[r2SCAN meta-GGA] Pb2Cd2S3Te in R3m, #160: theoretical density = 5.483 g/cm³, ⟨dNN⟩ = 2.701 Å, length of lattice vector a = 4.388 Å, unit-cell parameter c = 47.01 Å, average Pb-site bond length (4 nearest neighbors) = 2.861 Å
[SevenNet-l3i5 (machine-learned potential)] Zn4NiPtLa2 in Amm2, #38 (remark: without LO-TO splitting): top zone-centre optical mode = 185 1/cm
[GGA-PBEsol] SnCsFBr2 in P21/m, #11, at 1.5 GPa: mean atomic volume = 28.1 Å³ per atom
[r2SCAN meta-GGA] Cd2Sc3InO8 in R-3m, -3.6% biaxial strain in the (0001) plane, other dimensions held: ⟨dNN⟩ = 2.089 Å, shortest bond length from O to its first coordination sphere = 2.071 Å, maximum first-shell bond length around oxygen = 2.144 Å
[r2SCAN meta-GGA] AlGa2LaSb4 in C2/m, #12: mean atomic volume = 26.5 Å³ per atom
[HSE06 hybrid DFT] PbSn3Si2 in Imm2, #44, (100) plane strained biaxially by +1.2%: mean atomic volume = 31.0 Å³ per atom
[GGA-PBEsol] Al4In2N3Sb3 in P3m1, #156: density of states within about 0.4 eV of the Fermi energy = 0.255 states/eV per atom
[PET-MAD-S 1.6 (machine-learned potential)] Hg4MgS5 in R3m: lowest ω_opt(Γ) (< 0 if imaginary) = 18.25 1/cm, average lattice thermal conductivity at 300 K = 1.195 W m-1 K-1, phonon thermal conductivity κph in the plane normal to c at 300 K = 1.495 W m-1 K-1, lattice contribution to the c-axis thermal conductivity at 300 K = 0.595 W m-1 K-1, mean κ_lat of the monoisotopic crystal at T = 300 K = 1.211 W m-1 K-1
[DFT-LDA] Cu2PtTi in P4/mmm, #123: density of states within about 0.2 eV of the Fermi energy = 1.283 states/eV per atom, Fermi-surface average of vF = 2.353 10⁵ m/s
[HSE06 hybrid DFT] CaLaNi in I4mm (remark: doubtful): Fermi-surface average of vF = 3.496 10⁵ m/s
[BLYP] ZnAgPt2 in P4/mmm, #123: density of states within about 0.2 eV of the Fermi energy = 0.342 states/eV per atom
[PET-OMAD-S (machine-learned potential)] AlB2-type MgB2 in P6/mmm, #191, +3% uniaxial deformation along [11-20]: mean atomic volume = 9.7 Å³ per atom; vs expt.: unstrained MgB2 (P6/mmm): volume = 9.68 Å³/atom (diffraction)
[GGA-PBEsol] InCuPt2 in I4/mmm, #139: density of states within about 0.2 eV of the Fermi energy = 0.280 states/eV per atom, Fermi-surface average of vF = 9.569 10⁵ m/s, polycrystalline shear modulus in the Voigt-Reuss-Hill approximation = 62.30 GPa, E_Hill = 169.2 GPa, elastic stiffness c11 = 253.8 GPa, elastic stiffness c12 = 167.4 GPa
[PET-MAD-S 1.6 (machine-learned potential)] RhAgRb2H6 in P-3m1, #164: mean atomic volume = 16.4 Å³ per atom
[DFT-LDA] ordered Mg0.5Zn0.5O in P4/mmm, #123, +0.5% uniaxial deformation along [110]: strain-induced change in total energy = 0.132 meV per atom, axial stress under uniaxial loading (tensile positive) = 1.095 GPa
[DD-r2SCANH] InAgTe2 in I-42m, #121, (110) plane strained biaxially by -1%: computed minimum vertical band gap = 1.923 eV; vs expt.: unstrained InAgTe2 (I-42d): smallest direct gap = 1.12 eV (300 K, absorption)